We ran WC on yttrium dicarbide (YC2) (P6/mmm) and found that its N(E) within ~0.2 eV of EF is 0.399 states/eV per atom and its average Fermi velocity is 6.455 10⁵ m/s.

We ran DD-r2SCANH on delafossite LaCuO2 (R-3m) (-1.2% biaxial strain in the (0001) plane) and found that its computed Eg is 4.6 eV.

When the yttrium scandium niobium germanide YScNb2Ge2 (P4mm) is calculated with DFT (r2SCAN), the N(E) within ~0.2 eV of EF is 1.008 states/eV per atom, the isotropically averaged Drude plasma energy is 3.200 eV, the ωp (basal plane) is 3.201 eV, the Drude ħω_p (c-axis component) is 3.199 eV, the product of resistivity and electron mean free path, averaged over directions is 12.39 10⁻¹⁶ Ω m² and the in-plane ρ0 × λ (⊥ c) is 13.07 10⁻¹⁶ Ω m².

We ran DFT (LDA) on CoCuAl2 intermetallic (Cmme) and found that its N(E) within ~0.2 eV of EF is 0.116 states/eV per atom.

As measured, InGa3N4 (alloy, P63mc) has a band gap of 2.55 eV (film, 105 nm, 295 K, optical transmission). When InGa3N4 (Pm) is calculated with N12-SX, the computed Eg is 2.4 eV.

We ran DFT (r2SCAN) on the lanthanum iridium arsenide LaIrAs (I41md) and found that its N(E) within ~0.2 eV of EF is 0.534 states/eV per atom.

We ran TASK on CuAl2AsSe2 (I-4m2) and found that its hole conductivity effective mass (directional harmonic mean) is 0.657 m_0.

We ran MACE-MPA-0 (machine-learned potential) on Sr4CoAu intermetallic (P4/mmm) and found that its lowest Γ-point phonon frequency excluding acoustic modes (imaginary reported as negative) is 12.36 cm⁻¹.